{"formula": "Cu2RhI6", "sg": "R-3", "xc": "rVV10", "ΔH_f [eV/atom]": -0.5}
{"formula": "LiY2Cu2", "sg": "P4/mbm", "case": "at 2 GPa", "xc": "r²SCAN", "calculated band gap [eV]": 0.0}
{"formula": "In5BAs6", "sg": "Pm", "case": "-1% isotropic strain within the (001) plane", "xc": "r²SCAN", "distance from In to its farthest first-shell neighbor [angstrom]": 2.730, "out-of-plane strain ε_⊥ for the (001) orientation [%]": 0.544}
{"formula": "Na4Al4As3P", "sg": "P1", "xc": "GGA-PBEsol", "hole conductivity effective mass (directional harmonic mean) [m₀]": 0.609}
{"formula": "ScSb3Se4Te2", "case": "2D sheet, in-plane uniaxial ε = +3%, ⊥ shortest lattice translation", "xc": "DFT-LDA", "remark": "doubtful", "ionisation energy [eV]": 5.9}
{"formula": "beta-PbO", "case": "+1.2% isotropic strain within the (100) plane", "xc": "rev-vdW-DF2", "effective mass of electrons [m₀]": 0.33}
{"formula": "Al6Te2Se3S", "sg": "P3m1", "xc": "HSE06+D3", "volume per atom [Å3/atom]": 27}
{"formula": "Ca3TaO6", "sg": "C2/m", "case": "+3% isotropic strain within the (100) plane", "xc": "MS-PBEl", "calculated band gap [eV]": 0.0}
{"formula": "MoRh6Ga", "sg": "P4/mmm", "xc": "r²SCAN", "volume per atom [Å3/atom]": 14}
{"formula": "MnCo2Ni9", "sg": "P4/mmm", "case": "at 4 GPa", "xc": "r2SCAN+rVV10", "calculated band gap [eV]": 0.0}
{"formula": "MoIr2Co", "sg": "Amm2", "xc": "r²SCAN", "volume per atom [Å3/atom]": 14}
{"formula": "ScY2Ga2N5", "sg": "Imm2", "xc": "PET-OMAD-S (machine-learned potential)", "K_0 [GPa]": 138}
{"formula": "K5CuO2Te", "sg": "P4/mmm", "xc": "GGA-PBEsol", "lowest zone-center optical phonon frequency (negative if imaginary) [1/cm]": 69.13}
{"formula": "B11 TiAu", "sg": "P4/nmm", "case": "-0.8% uniaxial strain along [001]", "xc": "vdW-DF", "volume per atom [Å3/atom]": 18, "lab value": "unstrained TiAu (Pm-3m): volume = 17.23 Å³/atom (diffraction)"}
{"formula": "Sr4BiSbBr2", "sg": "P2_1/m", "xc": "HSE", "lattice parameter along the a axis [angstrom]": 9.332, "length of lattice vector b [angstrom]": 4.835, "unit-cell parameter c [angstrom]": 13.45, "density [g/cm3]": 4.610, "mean distance to the closest neighbouring atom [angstrom]": 3.295, "lattice parameter β (conventional cell) [°]": 92.92}
{"formula": "Eu2AgAuAs2", "sg": "P-6m2", "xc": "HSE", "electronic density of states near the Fermi level (within about 0.2 eV) [states/eV per atom]": 0.021, "DOS spin polarization near E_F [%]": 51.27, "highest spin moment of any atom [μ_B]": 6.709}
{"formula": "SrO3", "sg": "P-42_1m", "xc": "MACE-MPA-0 (machine-learned potential)", "volume per atom [Å3/atom]": 13}
{"formula": "Mg3ZnIn2P2N8", "sg": "P1", "xc": "GGA-PBEsol", "volume per atom [Å3/atom]": 12}
{"formula": "Ir2HgGa", "sg": "Fm-3m", "xc": "GGA-PBEsol", "electronic density of states near the Fermi level (within about 0.2 eV) [states/eV per atom]": 0.342, "average band velocity magnitude at E_F [10⁵ m/s]": 6.881, "C11 [GPa]": 273.8, "C12 [GPa]": 202.2, "C44 [GPa]": 17.30}
{"formula": "CF2OS", "sg": "P21/c", "case": "-1.5% biaxial strain in the (010) plane", "xc": "rVV10", "volume per atom [Å3/atom]": 15}
{"formula": "W2RuAg", "sg": "P4/mmm", "xc": "PET-OMat-S (machine-learned potential)", "K_0 [GPa]": 246}
{"formula": "Pb2TeSe6", "sg": "P-31m", "xc": "HSE06+D3(BJ)", "electronic density of states near the Fermi level (within about 0.2 eV) [states/eV per atom]": 0.432}
{"formula": "Nb4MnCrB4", "sg": "P4/m", "xc": "HSE", "C33 [GPa]": 540.4, "C44 [GPa]": 249.9, "ν_VRH": 0.192, "v_L (polycrystal) [km/s]": 8.627, "aggregate shear-wave velocity V_S [km/s]": 5.327, "elastic-constant Debye temperature T_D [K]": 782.5}
{"formula": "Fe2AlB2 MAB phase", "case": "+0.8% isotropic strain within the (001) plane", "xc": "r²SCAN", "net magnetic moment μ [μ_B/atom]": 0.6, "lab value": "unstrained Fe2AlB2 (Cmmm): saturation moment per atom = 0.48 μB (2 K, saturation magnetisation)"}
{"formula": "ScNi6Bi", "sg": "P4/mmm", "xc": "GGA-PBEsol", "electronic density of states near the Fermi level (within about 0.2 eV) [states/eV per atom]": 0.529}
{"formula": "Au2Ag2Ga", "sg": "C2/c", "xc": "PET-OMat-S (machine-learned potential)", "lowest zone-center optical phonon frequency (negative if imaginary) [1/cm]": 22.01}
{"formula": "FeRh2Al3", "sg": "P4/mmm", "case": "+5.4% [100]/[001] shear strain", "xc": "HSE", "calculated band gap [eV]": 0.0}
{"formula": "V3Te2Se2", "sg": "C2/m", "case": "ferromagnetic configuration", "xc": "GGA-PBEsol", "electronic density of states near the Fermi level (within about 0.4 eV) [states/eV per atom]": 0.640, "DOS spin polarization near E_F [%]": 7.46, "highest spin moment of any atom [μ_B]": 1.430}
{"formula": "BSe", "sg": "R-3m", "case": "at 1 GPa", "xc": "rev-vdW-DF2", "effective mass of electrons [m₀]": 0.32}
{"formula": "Ga4TeSe3", "sg": "Cm", "xc": "vdW-DF-C09", "remark": "doubtful: the differences between the cells may be largely numerical noise or rounding", "effective mass of electrons [m₀]": 0.13}
{"formula": "Cd3PbS2Te2", "sg": "Pm", "xc": "PBEsol+D3(BJ)", "electronic density of states near the Fermi level (within about 0.2 eV) [states/eV per atom]": 0.069}
{"formula": "Zr2PtNiGe2", "sg": "R3m", "xc": "r²SCAN", "effective mass of electrons [m₀]": 1.33}